At the SevenNet-0 (machine-learned potential) level, AuCs5S2Se (space group P4/mmm, #123) shows an elastic stiffness coefficient c11 of 33.54 GPa, an elastic stiffness coefficient c12 of 9.80 GPa, an elastic stiffness coefficient c13 of 12.58 GPa, an elastic stiffness coefficient c33 of 34.79 GPa, an elastic stiffness coefficient c44 of -2.83 GPa and a highest Γ-point phonon frequency of the simulation cell of 337.4 cm^-1.
According to r2SCAN, LiTlS (space group P3m1) (+3.38% shear strain between [0001] and [1-100]) has an εs of 12.8.
According to r2SCAN+SOC, BeZnCd2SeTe3 (space group Amm2) has a calculated E_gap of 1.03 eV.
According to r2SCAN+SOC, Hg4CdMg2S7 (space group R3m, #160) has a calculated Eg (direct) of 0.491 eV.
At the r2SCAN level, HfZr3P2 (space group I4mm) (on the lattice of HfTi3P2) shows an e-ph resistivity at 300 K (I ∥ ab) of 18.01 uOhm cm, a ρc (phonon-limited, 300 K) of 29.78 uOhm cm, an electron-phonon coupling strength λ of 0.478 and a mean free path le of conduction electrons at 300 K of 6.671 nm.
At the PBEsol level, WBaO4 (space group I4_1/amd, #141) (remark: without LO-TO splitting) shows a highest phonon wavenumber at q = 0 (without LO–TO splitting) of 941 cm^-1. Experimentally, WBaO4 (scheelite, I41/a) has a highest zone-centre phonon of 926 cm⁻¹ (single crystal, 300 K, Raman scattering).
At the r2SCAN level, elpasolite AlKCs2F6 (space group Fm-3m, #225) shows an E_f of -3.48 eV atom⁻¹.
At the r2SCAN level, CoRu4Mo (space group R3, #146) shows a unit cell dimension a of 4.660 Å, a lattice parameter c of 12.74 Å, a theoretical density of 11.63 g/cc, an average nearest-neighbor distance ⟨dNN⟩ of 2.601 Å, a minimum first-shell distance around Co of 2.595 Å and a longest Co–X distance (X = first-shell neighbor) of 2.692 Å.
At the r2SCAN level, NaCsGe2H6 (space group Pm, #6) (remark: without LO-TO splitting) shows a highest phonon wavenumber at q = 0 (without LO–TO splitting) of 1849 cm^-1.
According to HSE06, Cs4OBrI (space group I4mm) has a calculated E_gap of 1.92 eV.
According to MACE-MPA-0 (machine-learned potential), AuMg2Sr (space group Cmcm, #63) has an incompressibility of 29 GPa.
At the WC level, Zr4Nb2B3C (space group C2, #5) shows an atomic volume of 15.4 Å³/atom.